Simulation summary

Task: estimate the GGA-PBEsol result for ZrN (P6_3/mmc) (starting from the NiAs-type structure).
Answer: length of lattice vector a 3.169 angstrom, length of lattice vector c 5.649 angstrom, ρ 7.113 g/cm³, average nearest-neighbor distance 2.311 angstrom and minimum distance from Zr to any other atom 2.311 angstrom
Experimentally, ZrN (NaCl type, Fm-3m) has a density of 7.349 g/cm³ (X-ray density).

Q: What does GGA-PBE give for CoNi3Si8 (P4/mmm)?
A: The density of states within about 0.4 eV of the Fermi energy is 0.182 states/eV per atom.

Task: estimate the AM05 result for FeCoPd (P3m1) (uniaxial strain ε = -1% along [0001]).
Answer: density of states within about 0.2 eV of the Fermi energy 1.188 states/eV per atom, Fermi velocity averaged over the Fermi surface 2.380 10⁵ m/s, spin polarization near EF -71.28 % and largest on-site spin moment 2.697 μ_B

Task: estimate the rev-vdW-DF2 result for Cr4OS3Br4 (Pmm2).
Answer: volume per atom 21.1 Å3/atom

Q: What does GGA-PBE give for CdAs2O6 (P-31m) (+1.5% biaxial strain in the (0001) plane, other dimensions held)?
A: The calculated smallest valence-to-conduction band gap at the same k-point is 2.164 eV.

Q: What does HSEsol give for Li3SbNi2O6 (C2/m) (ordering with C2/m symmetry, 67% of pairs unlike)?
A: The calculated energy gap is 4.00 eV.

Q: What does GGA-PBEsol give for TaNiAl2 (I4/mmm) (at 1.5 gigapascals)?
A: The calculated energy gap is 0.00 eV.

Task: estimate the GGA-PBEsol result for TaZn3 (Pm-3m).
Answer: ρ 10.81 g/cm³, average nearest-neighbor distance 2.736 angstrom, length of lattice vector a 3.870 angstrom and mean distance d_avg of the 12 nearest atoms from the Ta site 2.736 angstrom

Task: estimate the GGA-PBEsol result for CuZn3O4 (P3m1).
Answer: total DOS at the Fermi energy 0.418 states/eV per atom, spin polarization near EF -41.19 % and largest on-site spin moment 0.227 μ_B

Task: estimate the r²SCAN+rVV10 result for SrPbRu2O6 (I-42m) (+1% (110) biaxial strain).
Answer: calculated energy gap 0.00 eV

Task: estimate the GGA-PBE result for ordered In0.5Ga0.5N (R-3m) (in the InAlN2 lattice).
Answer: average nearest-neighbor distance 2.171 angstrom and mean distance d_avg of the 6 nearest atoms from the Ga site 2.135 angstrom

Q: What does GGA-PBE give for wurtzite MgO (P63mc)?
A: The formation enthalpy is -2.66 eV/atom.
Experimentally, MgO (Fm-3m) has a formation enthalpy of -601.7 kJ/mol, or -3.118 eV/atom (298 K, Kubaschewski thermochemical tables).